Crystal  Space group  System  Theory  Result  expt.
La4Co2ZnCd2  Pm  -  vdW-DF3-opt2  D(E) averaged from about 0.2 eV below to about 0.2 eV above E$_F$ 0.827 states/eV per atom  -
triclinic C$_6$H$_8$N$_{10}$O$_{10}$  P$\bar{1}$, triclinic  -  HSE06+D3  average volume per atom 10.1 A^3/atom  volume = 10.11 Å³/atom (173 K, diffraction)
tetragonal W-Co-Zn compound WCo$_2$Zn  P4/mmm, tetragonal  (001) in-plane biaxial strain of -1.6%  r²SCAN  average volume per atom 12.0 A^3/atom  -
trigonal NaLi$_2$IrH$_6$ (sodium lithium iridium hydride)  P$\bar{3}$m1, trigonal  -  HSE  formation energy per atom -0.50 eV/atom  -
SnGe5S6  P2/m  -  r²SCAN  calculated density 4.571 g/cm³; mean nearest-neighbour distance 2.671 Å; unit-cell edge length a 6.710 Å; b lattice parameter 3.860 Å; lattice parameter c 9.457 Å; cell angle beta (conventional cell) 90.15 degrees  -
HfPdMnGa  F-43m  -  SCAN  D(E) averaged from about 0.2 eV below to about 0.2 eV above E$_F$ 0.128 states/eV per atom  -
tetragonal Cr-Pt-Zn compound CrPt$_2$Zn  P4/mmm, tetragonal  -  HSE  net magnetic moment μ 0.00 μB per atom  -
rhombohedral CdBa$_2$B$_2$O$_6$  R$\bar{3}$m, rhombohedral  -  GGA-PBEsol  calculated smallest direct gap 3.148 eV  -
vacancy-ordered double perovskite PtRb$_2$Cl$_6$  -  (001) in-plane biaxial strain of +1%  r²SCAN  energy relative to the unstrained structure 0.413 meV atom⁻¹; average of the two in-plane principal stresses (tension taken as positive) 0.232 GPa  -
δ-WC  -  [1$\bar{1}$00] axis strained uniaxially by +2.4%  r²SCAN  average volume per atom 10.6 A^3/atom  unstrained WC (P-6m2): volume = 10.38 Å³/atom (diffraction)
monoclinic CrRh$_2$Se$_4$ (chromium rhodium selenide)  C2/m, monoclinic  magnetic configuration: parallel  TM  highest spin moment of any atom 2.861 μ_B  -
tetragonal RhPdAs (rhodium palladium arsenide)  P4/nmm, tetragonal  [100] axis strained uniaxially by +1.6%  TASK  D(E) averaged from about 0.2 eV below to about 0.2 eV above E$_F$ 0.140 states/eV per atom  -